Computed values

Ba2Cu2BiAs [P-6m2], periodic 1/1 multilayer | rev-vdW-DF2 | calculated E_gap: 0.0 eV
In2Ga2N3As [P3m1] | GGA-PBEsol | DOS near EF (about ±0.4 eV): 0.087 states/eV per atom
Ti3S [Cmcm] | HSE06 | DOS near EF (about ±0.4 eV): 0.472 states/eV per atom
D019 Ti3Al | r²SCAN | V/N: 17 Å^3/atom [experiment: volume = 16.72 Å³/atom (300 K, diffraction)]
Cu2C2N2SeS [Pm], periodic 1/1 multilayer | PET-OMAD-S (machine-learned potential) | compression modulus: 49 GPa
ZrTiIr6 [R-3m], periodic 2/2 multilayer | MACE-MPA-0 (machine-learned potential) | E_f: -0.7 eV/atom
NbSeS [R3m], periodic 1/1 multilayer | HSE06+D3(BJ) | calculated E_gap: 0.0 eV
Ti2Ru3Sb2 [R3m] | MACE-MPA-0 (machine-learned potential) | V/N: 17 Å^3/atom
TaN [P63/mmc] | HISS | V/N: 10 Å^3/atom [experiment: volume = 9.89 Å³/atom (diffraction)]
HfZrGe2 [P21/m], periodic 4/4 multilayer | SevenNet-l3i5 (machine-learned potential) | G_VRH: 43.68 GPa | VRH Young's modulus: 117.5 GPa | VRH Poisson's ratio: 0.345 | polycrystalline P-wave velocity: 4.487 km s⁻¹ | transverse wave speed cT in a polycrystalline solid: 2.182 km s⁻¹ | ΘD (elastic): 274.6 K
Ti6HfAl [P-3m1], 2 + 2 superlattice | vdW-DF3-opt1 | DOS near EF (about ±0.4 eV): 1.202 states/eV per atom
AgCuAlGaSe2Te2 [C2], periodic 1/1 multilayer | r²SCAN | harmonic average of the effective mass of holes over crystal directions: 0.271 m_0
IrGe [P63/mmc] | r²SCAN | V/N: 16 Å^3/atom [experiment: IrGe (Pnma): volume = 15.37 Å³/atom (diffraction)]
Fe3Pd2Pt2Ni [P4/nmm], periodic 2/2 multilayer | r²SCAN | magnetic moment: 1.5 Bohr magnetons per atom
Nb2NiPtGe2 [P21/c], periodic 2/2 multilayer | PET-OMat-S (machine-learned potential) | G_VRH: 77.63 GPa | VRH Young's modulus: 205.3 GPa | VRH Poisson's ratio: 0.322 | polycrystalline P-wave velocity: 5.305 km s⁻¹ | transverse wave speed cT in a polycrystalline solid: 2.718 km s⁻¹ | ΘD (elastic): 364.3 K
MnS2 [P-3m1] | r²SCAN+rVV10 | E_f: -0.9 eV/atom [experiment: MnS2 (Pa-3): formation enthalpy = -210 kJ/mol (298 K, thermochemical tables)]
ScCo2AlGa [Cmme], periodic 2/2 multilayer | GGA-PBEsol | DOS near EF (about ±0.4 eV): 0.781 states/eV per atom
SiP, nanosheet, 2L, parallel orientation, P eclipsing P | HSEsol | calculated Eg^dir: 2.710 eV
NbS2H [R3m] | rVV10 | compression modulus: 58 GPa
CrRuFeGa [F-43m] | GGA-PBEsol | E_f: -0.1 eV/atom
VWIr4 [P2/m], periodic 1/1 multilayer | vdW-DF3-opt1 | DOS near EF (about ±0.4 eV): 0.919 states/eV per atom
TiCl2I2 [Cmmm] | HSE06+D3 | mass per unit volume: 3.936 g/cm^3 | average distance from each atom to its closest neighbor: 2.457 Å | a-axis lattice constant: 8.336 Å | cell length b: 9.674 Å | c lattice constant: 3.898 Å | mean nearest-neighbour distance of Cl: 2.237 Å
L11 PtAg | MACE-MPA-0 (machine-learned potential) | V/N: 16 Å^3/atom
Zr3Ti3CN2 [P-31m], periodic 2/2 multilayer | HSE06 (remark: doubtful: a missing or small moment may come from starting with too little spin, or none) | maximum local spin moment: 0.000 μ_B
Fe6RuIr [P-6m2], 1 + 1 superlattice | GGA-PBEsol | V/N: 11 Å^3/atom
Hf3Zr3Ru4Ir2 [P4/mmm], periodic 1/1 multilayer | r²SCAN | calculated E_gap: 0.0 eV
CrCu3 [Pm-3m] | PET-OMat-S (machine-learned potential) (remark: not the ground state) | E_f: 0.2 eV/atom
Li2TaNbO4 [P-3m1], periodic 2/2 multilayer | GGA-PBEsol | V/N: 9 Å^3/atom
PtAg3 [Pm-3m] | rSCAN | E_f: 0.0 eV/atom
AlSbGa2Se4Te2 [R3m], periodic 2/2 multilayer | rev-vdW-DF2 | E_f: -0.4 eV/atom
HfZrW2Si2 [Fmm2] | PET-OMat-S (machine-learned potential) | G_VRH: 104.8 GPa | VRH Young's modulus: 265.3 GPa | maximum phonon frequency at Γ (simulation cell): 430.9 1/cm | VRH Poisson's ratio: 0.266 | polycrystalline P-wave velocity: 5.288 km s⁻¹ | transverse wave speed cT in a polycrystalline solid: 2.987 km s⁻¹
LaRuAl3 [Pm-3m] | GGA-PBEsol | compression modulus: 96 GPa